Computed values

When the (110) surface plane of L10 NiPt (5.7 Å film) is calculated with vdW-DF-cx, the electron work function is 5.14 eV.
When the (11-20) surface plane of Ag2Al5 in R-3m (5.7 Å film) is calculated with PBEsol, the electron work function is 4.23 eV.
We ran rev-vdW-DF2 on an isolated sheet of CoNiAsI in P3m1 (2 layers) (remark: doubtful) and found that its electron work function is 3.90 eV.
We ran LDA on the (010) surface plane of MoPt2-type VPt2 (9.6 Å film) and found that its electron work function is 5.13 eV.
When the (001) surface plane of MnP in Pnma (8.7 Å film) is calculated with PBEsol, the electron work function is 4.98 eV.
When the (100) surface plane of ReGe2 in C2/m (16.0 Å film) is calculated with r2SCAN+D3(BJ), the electron work function is 4.71 eV.
We ran PBE on the (001) surface plane of ReSTe in F-43m (10.0 Å film) and found that its electron work function is 4.58 eV.
We ran PBE on the (11-20) surface plane of BaZrPI in R3m (8.1 Å film) and found that its electron work function is 2.22 eV.
We ran PBEsol on the (100) surface plane of NdNi2Si2 in I4/mmm (4.0 Å film) and found that its electron work function is 3.98 eV.
When an isolated sheet of HfSeTe in P3m1 (3 layers) is calculated with LDA+SOC (remark: doubtful), the electron work function is 5.10 eV.
We ran PBE on the (010) surface plane of TiMoGe2 in P-6m2 (7.6 Å film) and found that its electron work function is 3.99 eV.
When the (111) surface plane of Co in Fm-3m (4.0 Å film) is calculated with PBEsol, the electron work function is 5.15 eV. As measured, Co (fcc, Fm-3m) has a work function of 5 eV.
When the (010) surface plane of HfCoNiSi2 in C2/m (7.4 Å film) is calculated with WC, the electron work function is 4.47 eV.
We ran r²SCAN on a (111) film of Au (about 9 Å thick) and found that its electron work function is 4.96 eV.
We ran PBE on the (010) surface plane of Ta3Ti in Cmmm (7.0 Å film) and found that its electron work function is 4.70 eV.
When the (11-20) surface plane of W2MoN3 in P-6m2 (5.7 Å film) is calculated with PBEsol, the electron work function is 4.49 eV.
When an isolated sheet of MoReS2Se2 in Cm (1 layer) is calculated with PBEsol (remark: doubtful), the electron work function is 4.24 eV.
We ran PBE on an isolated sheet of Ta3SeS5 (remark: doubtful) and found that its electron work function is 5.75 eV.
When the (001) surface plane of Co2Cu in P2/m (18.2 Å film) is calculated with rev-vdW-DF2, the electron work function is 5.15 eV.
When the (110) surface plane of B2 YCu (7.3 Å film) is calculated with LDA, the electron work function is 3.47 eV.
When a (11-20)-oriented slab of Y2C (about 7 Å thick) is calculated with LDA, the electron work function is 2.96 eV.
We ran r²SCAN on the (001) surface plane of IrSi in P213 (7.1 Å film) and found that its electron work function is 4.74 eV. Experimentally, IrSi (Pnma) has a work function of 5.08 eV (photoemission in UHV).
We ran PBEsol on the (11-20) surface plane of ZnGePAs in R3m (5.9 Å film) and found that its electron work function is 5.24 eV.
We ran r²SCAN on the (10-10) surface plane of ZrN in P63/mmc (8.2 Å film) and found that its electron work function is 3.96 eV. In experiments on ZrN (Fm-3m), the work function is 3.9 eV.